Computed values

According to PBE+D3(BJ), tetradymite-type Sb$_2$SeTe$_2$ (uniaxial ε_[11$\bar{2}$0] = +3%, ε$_⊥$ = 0) has a wavenumber of the lowest-lying optical phonon at the Brillouin zone centre (negative if imaginary) of 45.36 cm⁻¹.

At the AM05 level, S in P3$_2$21, no. 154 (remark: doubtful: it relaxed to a cell whose proportions differ from the given one's by over 8%) shows a wavenumber of the lowest-lying optical phonon at the Brillouin zone centre (negative if imaginary) of 73.28 cm⁻¹.

According to SevenNet-l3i5 (machine-learned potential), Pd3PtGe2Ga2 in Pm has a wavenumber of the lowest-lying optical phonon at the Brillouin zone centre (negative if imaginary) of 59.23 cm⁻¹.

At the CHGNet 0.3.0 (machine-learned potential) level, an atomically thin sheet of ZrS$_2$ shows a wavenumber of the lowest-lying optical phonon at the Brillouin zone centre (negative if imaginary) of 137.2 cm⁻¹.

According to DFT-LDA, an atomically thin sheet of SnO has a wavenumber of the lowest-lying optical phonon at the Brillouin zone centre (negative if imaginary) of 112.6 cm⁻¹.

At the PET-MAD-S 1.6 (machine-learned potential) level, ordered Cd$_{0.5}$Zn$_{0.5}$Te in P3m1, no. 156 ((0001) in-plane biaxial strain of +1%, no out-of-plane cell relaxation) shows a wavenumber of the lowest-lying optical phonon at the Brillouin zone centre (negative if imaginary) of 36.16 cm⁻¹.

According to SevenNet-0 (machine-learned potential), Li$_2$PbTa$_2$O$_7$ in I4/mmm, no. 139 has a wavenumber of the lowest-lying optical phonon at the Brillouin zone centre (negative if imaginary) of -51.24 cm⁻¹.

According to GGA-PBEsol, ordered YSc$_{0.5}$Al$_{0.5}$N$_2$ in R3m, no. 160 has a wavenumber of the lowest-lying optical phonon at the Brillouin zone centre (negative if imaginary) of 117.0 cm⁻¹.

At the MACE-MPA-0 (machine-learned potential) level, NaSn$_3$ in Pm$\bar{3}$m, no. 221 shows a wavenumber of the lowest-lying optical phonon at the Brillouin zone centre (negative if imaginary) of 46.76 cm⁻¹.

At the PET-OMat-S (machine-learned potential) level, Y$_2$AlBN$_4$ in Pm, no. 6 shows a wavenumber of the lowest-lying optical phonon at the Brillouin zone centre (negative if imaginary) of -554.9 cm⁻¹.

According to DFT-LDA, NaCl (uniaxial strain ∥ [001]: -1%) (remark: doubtful) has a wavenumber of the lowest-lying optical phonon at the Brillouin zone centre (negative if imaginary) of 195.1 cm⁻¹.

According to PET-MAD-S 1.6 (machine-learned potential), NaInH4 in R-3m has a wavenumber of the lowest-lying optical phonon at the Brillouin zone centre (negative if imaginary) of -177.3 cm⁻¹.

At the GGA-PBEsol level, diamond (C) (-1.5% (001) biaxial strain) shows a wavenumber of the lowest-lying optical phonon at the Brillouin zone centre (negative if imaginary) of 1333 cm⁻¹, an ε$_∞$ (isotropic average) of 5.833 and a mean long-wavelength refractive index of 2.415. Measurements on unstrained C (diamond, Fd-3m) find an electronic permittivity of 5.66 (square of refractive index) and a refractive index of 2.42 (average index).

According to r²SCAN, TlSe-type KInS$_2$ (with the lattice vectors of TlInS$_2$) has a wavenumber of the lowest-lying optical phonon at the Brillouin zone centre (negative if imaginary) of 72.73 cm⁻¹, an ε$_∞$ (isotropic average) of 4.451, a mean long-wavelength refractive index of 2.110 and a birefringence Δn (n$_e$ − n$_o$) of 0.286.

At the r²SCAN level, an atomically thin sheet of ZrCl (under an in-plane biaxial strain of -0.8%) shows a wavenumber of the lowest-lying optical phonon at the Brillouin zone centre (negative if imaginary) of 85.21 cm⁻¹.

At the SevenNet-0 (machine-learned potential) level, LuTaSe$_4$ in P$\bar{4}$m2, no. 115 shows a wavenumber of the lowest-lying optical phonon at the Brillouin zone centre (negative if imaginary) of 44.83 cm⁻¹.

According to SevenNet-0 (machine-learned potential), FePI in Pmn2$_1$, no. 31 has a wavenumber of the lowest-lying optical phonon at the Brillouin zone centre (negative if imaginary) of 84.14 cm⁻¹.

According to SevenNet-0 (machine-learned potential), ZrNbSi$_4$ in C2/m, no. 12 has a wavenumber of the lowest-lying optical phonon at the Brillouin zone centre (negative if imaginary) of 78.19 cm⁻¹.

According to PET-OMat-S (machine-learned potential), Li$_2$Ag in P6/mmm, no. 191 has a wavenumber of the lowest-lying optical phonon at the Brillouin zone centre (negative if imaginary) of -95.79 cm⁻¹.

At the GGA-PBE level, ordered CdSe$_{0.25}$Te$_{0.75}$ in P3m1, no. 156 (-1% (0001) biaxial strain) shows a wavenumber of the lowest-lying optical phonon at the Brillouin zone centre (negative if imaginary) of 22.42 cm⁻¹.

According to GGA-PBE, cubic BaSnO3 in Pm-3m has a wavenumber of the lowest-lying optical phonon at the Brillouin zone centre (negative if imaginary) of 119.7 cm⁻¹.

At the DFT-LDA level, LuInN$_2$ in P3m1, no. 156 shows a wavenumber of the lowest-lying optical phonon at the Brillouin zone centre (negative if imaginary) of 92.63 cm⁻¹.

At the PW91 level, CdPbSeTe in Pmm2 shows a wavenumber of the lowest-lying optical phonon at the Brillouin zone centre (negative if imaginary) of 29.32 cm⁻¹.

According to GGA-PBEsol, InScN2 in P3m1 has a wavenumber of the lowest-lying optical phonon at the Brillouin zone centre (negative if imaginary) of 121.2 cm⁻¹ and an ε$_∞$ (isotropic average) of 6.921.

At the SevenNet-l3i5 (machine-learned potential) level, Pb$_2$CGe in P$\bar{4}$m2, no. 115 shows a wavenumber of the lowest-lying optical phonon at the Brillouin zone centre (negative if imaginary) of 55.23 cm⁻¹.

According to GGA-PBEsol, SrPbZr$_2$O$_6$ in I$\bar{4}$2m, no. 121 (+3% (001) biaxial strain) has a wavenumber of the lowest-lying optical phonon at the Brillouin zone centre (negative if imaginary) of -117.8 cm⁻¹.

At the GGA-PBEsol level, ordered Cd$_{0.5}$Zn$_{0.5}$S$_{0.75}$Se$_{0.25}$ in P3m1, no. 156 shows a wavenumber of the lowest-lying optical phonon at the Brillouin zone centre (negative if imaginary) of 35.12 cm⁻¹.

According to r²SCAN, tetragonal CsO$_2$ in I4/mmm, no. 139 (+1% (001) biaxial strain) has a wavenumber of the lowest-lying optical phonon at the Brillouin zone centre (negative if imaginary) of 124.5 cm⁻¹.

At the GFN1-xTB (tight binding) level, In$_2$AlP$_2$As in P3m1, no. 156 shows a wavenumber of the lowest-lying optical phonon at the Brillouin zone centre (negative if imaginary) of 30.87 cm⁻¹.

According to PET-OMAD-S (machine-learned potential), ordered Sn$_{0.3}$Si$_{0.7}$ in R3m, no. 160 has a wavenumber of the lowest-lying optical phonon at the Brillouin zone centre (negative if imaginary) of 33.46 cm⁻¹.

At the GGA-PBEsol level, LiGaO2 in P41212 shows a wavenumber of the lowest-lying optical phonon at the Brillouin zone centre (negative if imaginary) of 84.21 cm⁻¹, an ε$_∞$ (isotropic average) of 3.241, a mean long-wavelength refractive index of 1.800 and a birefringence Δn (n$_e$ − n$_o$) of -0.036. When LiGaO2 (Pna21) is measured, the electronic permittivity is 2.931 (along b, ellipsometry) and the refractive index is 1.7768 (single crystal, at 500 nm, middle principal value).

At the RPBE level, WSi$_2$ in P4/mmm, no. 123 shows a wavenumber of the lowest-lying optical phonon at the Brillouin zone centre (negative if imaginary) of 193.1 cm⁻¹.